Computed values

an Al3GaAs2Sb2(11-20) slab (P3m1) (10.4 Å thick film) was studied in GGA-PBEsol, where its calculated minimum direct band gap equals 1.031 eV. an Al2InP2Sb(11-20) slab (P3m1) (8.1 Å thick film) was studied in HSE12, where its calculated minimum direct band gap equals 1.875 eV. The (110) surface of KNa2P (Fm-3m) (10.1 Å film) was studied in LAK, where its calculated minimum direct band gap equals 0.588 eV. Within r²SCAN, In3P2Sb (Cmc21) is found to have a calculated minimum direct band gap of 0.316 eV. Within HSE, a ThNF(10-10) slab (R-3m) (5.7 Å thick film) is found to have a calculated minimum direct band gap of 1.771 eV. Measurements on bulk ThNF (R-3m) find a band gap of 3.0 eV (approximate experimental value). Within GGA-PBEsol, the (010) surface of CdZn4S5 (Imm2) (9.6 Å film) is found to have a calculated minimum direct band gap of 2.071 eV. In the lab, CdZn4S5 (alloy, F-43m) shows a band gap of 3.25 eV (film, 190 nm, optical absorption). an AlGa4P4Sb(010) slab (Cm) (3.9 Å thick film) was studied in HISS+SOC, where its calculated minimum direct band gap equals 2.850 eV. Within HSEsol, a MgSO4(100) slab (I-4) (10.4 Å thick film) is found to have a calculated minimum direct band gap of 6.671 eV. Within HSE, a ScY4As5(100) slab (I4/m) (9.0 Å thick film) is found to have a calculated minimum direct band gap of 0.828 eV. Within TASK, CuC2NH2Br (P-1) is found to have a calculated minimum direct band gap of 1.382 eV. a SnBaO3(11-20) slab (R-3) (11.4 Å thick film) was studied in HSE12, where its calculated minimum direct band gap equals 4.668 eV. In the lab, bulk SnBaO3 (cubic perovskite, Pm-3m) shows a smallest direct gap of 3.5 eV (approximate). a Sn2Pb2MgSe5(100) slab (Imm2) (8.3 Å thick film) was studied in HSE, where its calculated minimum direct band gap equals 1.572 eV. zinc blende CdSe (F-43m) was studied in PBE0@PBE, where its calculated minimum direct band gap equals 2.072 eV. Measurements on it find a band gap of 1.7 eV (sphalerite, 300 K, direct). Within HSE06@PBE, SnO2 (Fd-3m) is found to have a calculated minimum direct band gap of 3.649 eV. Measurements on SnO2 (P42/mnm) find a band gap of 3.7 eV (n-type). Ge2SeTe (Cm) was studied in HSE, where its calculated minimum direct band gap equals 0.936 eV. Within HISS+SOC, the (100) surface of Cu2InAlTe4 (I-4) (6.1 Å film) is found to have a calculated minimum direct band gap of 1.660 eV. a ZnMgTe2(010) slab (Pna21) (4.4 Å thick film) was studied in HSE, where its calculated minimum direct band gap equals 3.721 eV. Within HSE12, a (001) slab of baryte (BaSO4) (3.6 Å thick film) is found to have a calculated minimum direct band gap of 6.400 eV. a PbLaSbO6(11-20) slab (P312) (5.5 Å thick film) was studied in HSE, where its calculated minimum direct band gap equals 3.128 eV. Within HSE, Ca2Ti2SnO8 (C2/m) is found to have a calculated minimum direct band gap of 4.791 eV. a PdSeI2(100) slab (P-1) (12.3 Å thick film) was studied in HSE, where its calculated minimum direct band gap equals 0.686 eV. Within HSE, the (110) surface of Cs2KIrH6 (Fm-3m) (6.2 Å film) is found to have a calculated minimum direct band gap of 2.611 eV. Within HSE, a Ga4InAs5(010) slab (Cm) (8.1 Å thick film) is found to have a calculated minimum direct band gap of 1.841 eV. As measured, Ga0.8In0.2As (alloy, F-43m) has a band gap of 1.13 eV (film, 300 K, direct; epitaxial single crystal on (100) GaAs, n = 1e17-1e18 cm-3, electroreflectance). The (110) surface of Ga2AlN3 (C2221) (12.7 Å film) was studied in GGA-PBEsol, where its calculated minimum direct band gap equals 0.242 eV. When Ga2AlN3 (alloy, P63mc) is measured, the band gap is 4.09 eV (film, photoluminescence peak).